Calculated properties

kesterite Cu2BeSnSe4 was studied in r2SCAN, where its lattice thermal conductivity in its best direction at 300 K by the Boltzmann equation in r2SCAN equals 6.44 W/(m K).
stibioclaudetite (SbAsO3) was studied in r2SCAN+rVV10, where its formation energy equals -1.4 eV/atom.
Within r2SCAN, hexagonal LiMgIn (space group P63/mmc) is found to have a mean ε2 of the transitions between bands from 800 to 2500 nm of 50.1, a mean absorption of a small sphere in water from 700 to 1350 nm of 2.36 μm² per μm³ and a mean absorption of a small sphere in water from 400 to 700 nm of 13.8 μm² per μm³.
Within r2SCAN, triclinic Gd3Y5O12 (space group P1) is found to have a formation energy of -3.8 eV/atom.
tetragonal ordered ZnSe0.5S0.5 (space group P-4m2) was studied in r2SCAN with independent particles and HSE06's gap, where absorption reaches 1 per μm, where its photon energy at which absorption reaches 1 per μm equals 2.73 eV.
Within r2SCAN+rVV10 with independent particles and HSE06's gap, pseudobrookite-type Ga2TiO5 is found to have a Abbe number of 30.6, a spread of the onset of absorption between polarisations of 0.06 eV, an electronic permittivity by independent particles of 4.03, a limiting solar efficiency of a film 500 nm thick of 0.0 % and an absorption coefficient at 589 nm of 0.00 per μm.
Within r2SCAN+rVV10, tetragonal LaPdIn5 (space group P4/mmm) is found to have a volume of 24 Å³/atom.
Experimentally, AgGaTe2 (I-42d) has a thermal conductivity of 1.7 W/(m K) (polycrystal, 300 K). Within Boltzmann equation in the hybrid HSE06, chalcopyrite silver gallium telluride (temperature: 300) is found to have a mean lattice thermal conductivity at 300 K by the Boltzmann equation in HSE06 of 2.10 W/(m K), a lattice thermal conductivity in its worst direction at 300 K by the Boltzmann equation in HSE06 of 2.08 W/(m K), a ratio of the best direction's lattice thermal conductivity to the worst's at 300 K by the Boltzmann equation in HSE06 of 1.02 and a mean width of the phonons, as a share of their frequency, at 300 K by the Boltzmann equation in HSE06 of 2.59 %.
hexagonal Sr2Ge3O8 (space group P63mc) was studied in r2SCAN, where its magnetic moment equals 0.0 μB/atom.
Cu2SiS3 (space group Cmc21) was studied in derived from AMSET without the carriers' screening of phonons (r2SCAN's bands fitted to HSE06's, with spin-orbit coupling), and from the phonons' Boltzmann equation (r2SCAN+rVV10), where its peak figure of merit with holes at 600 K for the lattice scaled from 300 K equals 0.25.
Pb3TiO5 (space group P21) was studied in HSE06, where its computed least direct gap equals 3.82 eV, its density equals 7.33 g/cm³ and its energy above competing phases equals 19 meV/atom.
Within r2SCAN, Mg2InPN4 (space group Pmn21) is found to have a density of 4.37 g/cm³, an energy above competing phases of 8 meV/atom and a cohesive energy of 4.41 eV/atom.
Within Boltzmann equation in r2SCAN, monoclinic SrGaTaO5 (space group C2/c) is found to have a share of the lattice thermal conductivity that is tunnelling between modes at 300 K by the Boltzmann equation in r2SCAN of 10.30 %, a ratio of the best direction's lattice thermal conductivity to the worst's at 300 K by the Boltzmann equation in r2SCAN of 1.77, a lattice thermal conductivity in its worst direction at 300 K by the Boltzmann equation in r2SCAN of 3.13 W/(m K), a mean width of the phonons, as a share of their frequency, at 300 K by the Boltzmann equation in r2SCAN of 2.59 % and a mean lattice thermal conductivity in r2SCAN at 300 K of 4.16 W/(m K).
Within anisotropic Eliashberg theory in r2SCAN, orthorhombic Zr3InN (space group Cmcm) is found to have a superconducting temperature by anisotropic Eliashberg theory in r2SCAN, with any correction for spin-orbit coupling of 0.0 K.
Within r2SCAN+rVV10, orthorhombic AgMgGaTe3 (space group C2221) (temperature: 300) is found to have a lattice thermal conductivity in its best direction at 300 K by the Boltzmann equation in r2SCAN of 2.01 W/(m K), a mean lattice thermal conductivity with one isotope of each element at 300 K by the Boltzmann equation in r2SCAN of 1.79 W/(m K), a share of the heat-carrying phonons' scattering that is by four-phonon collisions at 300 K by the Boltzmann equation in r2SCAN of 21.9 %, a free path beyond which half of the heat is carried at 300 K by the Boltzmann equation in r2SCAN of 73.0 nm, a lattice thermal conductivity along a at 300 K by the Boltzmann equation in r2SCAN of 1.40 W/(m K) and a lattice thermal conductivity along b at 300 K by the Boltzmann equation in r2SCAN of 1.90 W/(m K).
the tetragonal CoPdSn4(101) surface (space group P4/mmm) was studied in r2SCAN, where its work function equals 4.4 eV.
Within r2SCAN, monoclinic YIn3N4 (space group Cm) is found to have a magnetic moment of 0.0 μB/atom.
trigonal CaAs2O6 (space group P-31m) was studied in r2SCAN, where its shear modulus equals 73 GPa and its Young's modulus equals 184 GPa.
hexagonal Ta2V3Ge (space group P63/mmc) was studied in r2SCAN, where its computed band gap equals 0.0 eV.
chalcopyrite CuInS2 (space group I-42d) was studied in r2SCAN, where its magnetic moment equals 0.0 μB/atom.
Within Boltzmann equation in r2SCAN, triclinic CeHf3O8 (space group P1) is found to have a share of the lattice thermal conductivity that is tunnelling between modes at 300 K by the Boltzmann equation in r2SCAN of 9.30 %, a ratio of the best direction's lattice thermal conductivity to the worst's at 300 K by the Boltzmann equation in r2SCAN of 1.23, a lattice thermal conductivity in its worst direction at 300 K by the Boltzmann equation in r2SCAN of 4.50 W/(m K), a mean width of the phonons, as a share of their frequency, in r2SCAN at 300 K of 2.5 % and a mean lattice thermal conductivity at 300 K by the Boltzmann equation in r2SCAN of 5.05 W/(m K).
tetragonal GdIrSi3 (space group I4mm) was studied in r2SCAN, where its volume equals 17 Å³/atom.
Within r2SCAN with the coupling to phonons, orthorhombic LiNi4Si (space group Cmmm) is found to have a Sommerfeld coefficient γ in r2SCAN, with any correction for spin-orbit coupling of 8.32 mJ/(mol K²).
triclinic Tl3SiTe3 (space group P-1) was studied in Boltzmann equation in r2SCAN+rVV10, where its mean width of the phonons, as a share of their frequency, at 300 K by the Boltzmann equation in r2SCAN equals 8.70 %.